{"compound": "TaWSi4(100) surface", "space_group": "Cmmm", "system": "6.9 Å film", "method": "PBEsol", "work function [eV]": 4.34}
{"compound": "CrFe2", "system": "(10-10) film, about 10 Å thick ({211} on the underlying cubic axes), with Mn for the outermost Fe", "method": "r²SCAN", "remark": "doubtful", "work function [eV]": 4.09}
{"compound": "TiOBr", "space_group": "Pmmn", "system": "two-dimensional crystal, 1 layer", "method": "r²SCAN", "work function [eV]": 4.86}
{"compound": "Be2CaGe2(100) surface", "space_group": "P4/nmm", "system": "3.9 Å film", "method": "LDA", "work function [eV]": 4.02}
{"compound": "Lu(0001) surface", "space_group": "P6_3/mmc", "system": "16.4 Å film", "method": "r²SCAN", "work function [eV]": 3.47, "measured": "Lu (P63/mmc): work function = 3.3 eV (experimental value quoted from Michaelson's 1977 compilation)"}
{"compound": "PdHf2(110) surface", "space_group": "I4/mmm", "system": "4.6 Å film", "method": "PBEsol", "work function [eV]": 4.04}
{"compound": "SnNi3(0001) surface", "space_group": "P6_3/mmc", "system": "10.5 Å film", "method": "PBEsol", "work function [eV]": 4.81}
{"compound": "6R-CaSi2(11-20) surface", "space_group": "R-3m", "system": "3.8 Å film", "method": "r²SCAN", "work function [eV]": 3.65}
{"compound": "RuRe(10-10) surface", "space_group": "R-3m", "system": "3.9 Å film", "method": "vdW-DF-C09", "work function [eV]": 4.61}
{"compound": "NbTaPdS6", "space_group": "Cm", "system": "two-dimensional crystal, 1 layer", "method": "r2SCAN+rVV10", "work function [eV]": 5.71}
{"compound": "C54 TiSi2(001) surface", "system": "12.7 Å film", "method": "revPBE", "work function [eV]": 3.55, "measured": "TiSi2 (Fddd): work function = 4.53 eV (photoemission in ultrahigh vacuum)"}
{"compound": "NiCo2Si6(11-20) surface", "space_group": "P-3m1", "system": "3.8 Å film", "method": "PBEsol", "work function [eV]": 4.78}
{"compound": "AlTaTe4", "space_group": "P2/m", "system": "sheet, 1 layer", "method": "r²SCAN", "work function [eV]": 4.99}
{"compound": "VTa2C3(010) surface", "space_group": "Immm", "system": "8.7 Å film", "method": "r²SCAN", "work function [eV]": 3.67}
{"compound": "PtCoO2", "space_group": "R-3m", "system": "(11-20) surface, 8.4 Å film", "method": "r²SCAN", "work function [eV]": 4.70}
{"compound": "TiGeSi", "space_group": "F222", "system": "(110) surface, 4.3 Å film", "method": "AM05", "remark": "doubtful", "work function [eV]": 3.66}
{"compound": "hcp Cu", "space_group": "P63/mmc", "system": "(0001) surface, 16.6 Å film", "method": "SCAN", "work function [eV]": 4.93, "measured": "Cu (Fm-3m): work function = 4.7 eV (photoelectric)"}
{"compound": "SnSb2Te4", "system": "neutral Te-on-Sn antisite in a sheet, 28-atom cell", "method": "PBE+D3", "work function [eV]": 4.30}
{"compound": "TiMo3CN", "space_group": "Imm2", "system": "(010) surface, 6.4 Å film", "method": "PBEsol", "work function [eV]": 4.23}
{"compound": "VTi4N5(001) surface", "space_group": "Immm", "system": "14.8 Å film", "method": "PBEsol", "work function [eV]": 3.24}
{"compound": "graphite (C)", "space_group": "P63/mmc", "system": "sheet, 2 layers", "method": "rev-vdW-DF2", "remark": "doubtful", "work function [eV]": 4.44, "measured": "C (graphene, P63/mmc): work function = 4.5 eV (monolayer, UPS)"}
{"compound": "corundum-type Ti2O3(0001) surface", "system": "6.9 Å film", "method": "PBEsol", "work function [eV]": 3.15, "measured": "Ti2O3 (R-3c): work function = 3.9 eV (single crystal, (10-12) face, UHV cleaved)"}
{"compound": "NbZrN2(11-20) surface", "space_group": "P-6m2", "system": "4.6 Å film", "method": "PBEsol", "work function [eV]": 3.70}
{"compound": "Sn2Hf", "system": "(0001) surface slab, about 13 Å thick, with Ga for the outermost Sn", "method": "PBEsol", "work function [eV]": 3.58}
{"compound": "Ti", "system": "(0001) film, about 12 Å thick, with Al for the outermost Ti", "method": "r²SCAN", "work function [eV]": 4.52}
{"compound": "ZrSiTe", "space_group": "P4/nmm", "system": "two-dimensional crystal, 1 layer", "method": "LDA", "remark": "doubtful", "work function [eV]": 4.95}
{"compound": "ReMoS4", "space_group": "C2/m", "system": "two-dimensional crystal, 3 layers", "method": "LDA", "work function [eV]": 4.73}
{"compound": "TiSi", "system": "(001) surface slab, about 10 Å thick, with Sn for the outermost Si", "method": "AM05", "work function [eV]": 3.68}
{"compound": "Zr3CN2", "space_group": "Immm", "system": "(001) surface, 14.6 Å film", "method": "PBE", "work function [eV]": 2.52}
{"compound": "hexagonal CrSi2(0001) surface", "system": "4.2 Å film", "method": "PBE", "remark": "doubtful", "work function [eV]": 4.29, "measured": "CrSi2 (P6222): work function = 3.7 eV"}
{"compound": "Zr5Te4(110) surface", "space_group": "I4/m", "system": "15.2 Å film", "method": "r²SCAN", "work function [eV]": 3.57}
{"compound": "Ga3PSb2(100) surface", "space_group": "I-4m2", "system": "6.3 Å film", "method": "PBE", "remark": "doubtful", "work function [eV]": 4.58}